Simulation summary

[hybrid DFT (HSE06)] SiSn in No. 82, +1.6% biaxial strain parallel to (001): strain component in the direction normal to (001) = -1.290 %
[hybrid DFT (HSE06)] H4MnAs3NS6 in R3 (remark: doubtful): mh* (harmonic average over directions) = 1.914 mₑ
[DFT (r2SCAN)] RhCoMnHf in No. 216: magnetic moment per atom = 1.27 μB per atom
[AM05] CuAg6 in No. 148: computed Eg = 0.00 eV
[PET-OMat-S (machine-learned potential)] Pb4ZnS2Se3 in R-3m (remark: without LO-TO splitting): highest-frequency Γ mode without LO–TO splitting = 228 cm^-1
[DFT (r2SCAN)] ZnLiNaS2 in No. 156, +0.75% biaxial strain parallel to (0001): atomic volume = 18.4 A^3/atom
[DFT (r2SCAN)] VMnKF6 in No. 149: ΔHf = -3.13 eV/atom
[DFT (r2SCAN)] Al2Co5Mo in No. 166 (remark: doubtful): atomic volume = 12.0 A^3/atom
[MEAM (force field)] Pt3Co in No. 221: atomic volume = 14.3 A^3/atom; vs experiment: volume 14.06 Å³/atom (diffraction)
[DFT-LDA] C12H12S4 in No. 14: computed minimum direct energy gap = 1.166 eV
[rev-vdW-DF2] Al2Se5 in No. 12, under an applied pressure of 4.5 GPa: mh* (harmonic average over directions) = 0.792 mₑ
[GFN1-xTB (tight binding)] MoW2Se6 in No. 187, under an applied pressure of 1 GPa: atomic volume = 19.3 A^3/atom